DFT (r2SCAN) predicts that a (11-20)-oriented surface of GaAl<sub>3</sub>O<sub>6</sub> (gallium aluminum oxide) (space group R-3) (9.8 Å thick) has a theoretical bandgap of 4.13 eV. Experiment gives GaAl3O6 (alloy, R-3c) a band gap of 7.88 eV (film, XPS energy-loss onset). DFT (PBE) gives Rb<sub>2</sub>FCl (space group P4/mbm) a theoretical bandgap of 4.39 eV. HSE06@PBE gives a (110)-oriented surface of aluminum antimonide (space group F-43m) (11.0 Å thick) a theoretical bandgap of 1.14 eV. Experimentally, bulk AlSb (sphalerite, F-43m) has a band gap of 1.6 eV (298 K). r²SCAN+D4 predicts that a (0001)-oriented surface of intermetallic ZnAg<sub>3</sub> (space group P6<sub>3</sub>/mmc) (11.6 Å thick) has a theoretical bandgap of 0.00 eV. rev-vdW-DF2 predicts that a sheet of GeBi2Te4 (space group R3m) (1 layer) has a theoretical bandgap of 0.39 eV. In experiments on bulk GeBi2Te4 (R-3m), the band gap is 0.23 eV. HSE06@PBE predicts that a (11-20)-oriented surface of Rb<sub>2</sub>PtC<sub>2</sub> (rubidium platinum carbide) (space group P-3m1) (11.0 Å thick) has a theoretical bandgap of 1.54 eV. LAK predicts that intermetallic AuTl<sub>2</sub> (space group I4/mcm) has a theoretical bandgap of 0.00 eV. In the lab, AuTl2 (I4/mcm) shows a band gap of 0 eV (CuAl2 type (C16), metastable, a metal, no gap). DFT (PBE) gives a (11-20)-oriented surface of YSc<sub>2</sub>AlN<sub>4</sub> (yttrium scandium aluminum nitride) (space group R3m) (7.9 Å thick) a theoretical bandgap of 0.63 eV. hybrid DFT (HSE06) gives GeSi2N4 (space group P21/m) a theoretical bandgap of 4.93 eV. hybrid DFT (HSE06) predicts that a slab cut parallel to the (11-20) plane of sodium bismuth sulfide (~8 Å thick ({110} of the parent cubic lattice), outermost Bi replaced by Ti) has a theoretical bandgap of 0.00 eV. DFT (PBEsol) predicts that a (110)-oriented surface of rock salt barium sulfide (11.2 Å thick) has a theoretical bandgap of 1.53 eV. In experiments on bulk BaS (NaCl type, Fm-3m), the band gap is 3.81 eV (single crystal, 2 K, indirect, X conduction band to Γ valence band). GLLB-SC gives a sheet of InGaSe2 (space group R3m) (2 layers) a theoretical bandgap of 1.89 eV.